Computed values

## ZrCs2F4I2 [P4/mmm]
r2SCAN results
electronic density of states at the Fermi level N(E_F): 0.489 states/eV per atom

## CuCoNb6 [Pm-3], uniaxial strain ∥ [001]: -0.8%
r2SCAN results
DOS within ~0.2 eV of E_F: 0.859 states/eV per atom
E(ε) − E(0): 1.128 meV/atom
σ (uniaxial, tension positive): -2.622 GPa

## Mn2La2O3Se2 [I4/mmm], ferromagnetically ordered
PBEsol results
DOS within ~0.2 eV of E_F: 0.404 states/eV per atom
spin polarisation near the Fermi level: -25.36 %
largest atomic spin magnetic moment: 3.537 μ_B
observed: Mn2La2O3Se2 (I4/mmm): ordered moment 4.223 μB (for Mn, 12 K, time-of-flight neutron powder diffraction)

## Cd5SeTe4 [R3m], -3.6% isotropic strain within the (0001) plane
bond-order (force field) results
E(ε) − E(0): 19.01 meV/atom
direction-averaged in-plane stress σ_ip (positive for tension): -2.554 GPa

## CuAgCl2 [P3m1], +2.4% isotropic strain within the (0001) plane
PBE results
perpendicular strain ε_⊥ along the (0001) normal: -2.342 %

## TaWS2Se2 [P3m1], -4.5% biaxial strain in the (0001) plane
LDA results
DOS within ~0.2 eV of E_F: 0.531 states/eV per atom

## Ti2CS2 [I4/mmm], -0.5% isotropic strain within the (001) plane
LDA results
remark: doubtful
DOS within ~0.2 eV of E_F: 0.273 states/eV per atom

## red copper oxide [Pn-3m], uniaxial strain ∥ [110]: +4.5%
PBE results
lowest optical phonon frequency at Γ (imaginary shown as negative): 54.97 cm⁻¹

## PtZrTiS6, sheet
HSE06 results
calculated electronic band gap: 1.7 eV

## MgGe2SiO5 [P3m1], at a pressure of 0.5 GPa
optB86b-vdW results
remark: doubtful: the gap is so narrow that the bands may be crossed or inverted
calculated direct band gap: 0.359 eV

## Ni9Mg5P7 [P-6]
PBE results
enthalpy of formation: -0.6 eV/atom

## delta′-NbN [P63/mmc]
r2SCAN results
DOS within ~0.2 eV of E_F: 0.296 states/eV per atom
relative total energy (I41md phase taken as zero): 169.7 meV/atom

## wurtzite SiGe [P63mc]
Tersoff (force field) results
G_H: 56.95 GPa
Young's modulus (Voigt–Reuss–Hill average): 140.1 GPa
relative total energy (R3 phase taken as zero): 0.400 meV/atom

## lead zirconate titanate 50/50 [P2_1/c]
mBJ results
calculated electronic band gap: 2.0 eV

## Si3Ge2C3 [Cmm2]
PBE results
mean atomic volume: 14 Å³/atom

## W2TaZrSi8 [C222], uniaxial strain ∥ [100]: -2%
r2SCAN results
remark: doubtful: it includes the strain energy of another functional's geometry
E(ε) − E(0): 7.194 meV/atom